Calculated properties

According to SevenNet-0 (machine-learned potential), Pt2Ni6GeSi7 [Pm] ((001) biaxial strain, ε = -3%) has an average volume per atom of 13.0 Å3/atom.
According to PBEsol, In2GaP3 [I-4m2] ((110) biaxial strain, ε = -3%) has an average volume per atom of 22.8 Å3/atom.
At the PBE level, Ti2IrPdSi4 [Pm] (+1.5% uniaxial strain along [010]) shows an average volume per atom of 14.8 Å3/atom.
According to PET-MAD-S 1.6 (machine-learned potential), Sr2Bi2O4BrCl [Amm2] has an average volume per atom of 20.7 Å3/atom.
At the PET-OMat-S (machine-learned potential) level, Ti3Pd3GeSi2 [P-62m] (-1.2% biaxial strain in the (0001) plane) shows an average volume per atom of 15.2 Å3/atom.
In the lab, Li (Fm-3m) shows a volume of 21.35 Å³/atom (diffraction). At the MS2 level, Li [Fm-3m] shows an average volume per atom of 19.9 Å3/atom.
According to PBE+D3(BJ), BiSbTe3 [P2_1/m] has an average volume per atom of 32.9 Å3/atom.
According to MACE-MPA-0 (machine-learned potential), GeSb2S4 [I-4m2] has an average volume per atom of 23.4 Å3/atom.
At the LDA level, RbSrLaTeO6 [F-43m] shows an average volume per atom of 15.0 Å3/atom.
At the PBE+D3(BJ) level, W3TaSe3Te5 [Pm] shows an average volume per atom of 23.1 Å3/atom.
Experiment gives GaP (F-43m) at ambient pressure a volume of 20.24 Å³/atom (diffraction). At the GFN1-xTB (tight binding) level, wurtzite gallium phosphide [P6_3mc] (P = 1.5 GPa) shows an average volume per atom of 22.1 Å3/atom.
At the PET-MAD-S 1.6 (machine-learned potential) level, In3Ga3As5Sb [Cm] (under uniaxial strain of +1.5% in the [010] direction) shows an average volume per atom of 26.7 Å3/atom.
According to r2SCAN, MgCo2O4 [Fd-3m] (started as Fd-3m) has an average volume per atom of 9.4 Å3/atom.
According to PBE+U, VGaO2F2 [C2/c] has an average volume per atom of 12.7 Å3/atom.
According to PBEsol, Hf6CN5 [P-3m1] (under uniaxial strain of -0.5% in the [1-100] direction) has an average volume per atom of 11.5 Å3/atom.
According to MACE-MPA-0 (machine-learned potential), W4FeNiB4 [C2/m] (+1.5% biaxial strain in the (100) plane) has an average volume per atom of 10.6 Å3/atom.